Calculations on Mg₃Sc₄Ru(110) [P4/mmm, No. 123] (film thickness 6.8 Å) with BEEF-vdW (remark: doubtful: it includes the strain energy of another functional's geometry) yield an E_surf of 1.25 J m⁻².
As measured, bulk ReO3 (Pm-3m) has a band gap of 0 eV (a metal, no gap). With HSE12s+SOC, we obtain for ReO₃(101̄0) [P6/mmm, No. 191] (film thickness 12.3 Å) a theoretical band gap of 0.00 eV.
With PBEsol, we obtain for As_{Te} in ordered Mg₀.₅Cd₀.₅S₀.₇₅Te₀.₂₅ [R3m, No. 160] (1/4 substitution) a substitution energy of 1.41 eV.
With HSE06, we obtain for La substituting for Y in YAl6 [P4/nbm] (1 in 4) an electronic DOS in a window of about ±0.4 eV centered on the Fermi energy of 0.212 states/eV per atom.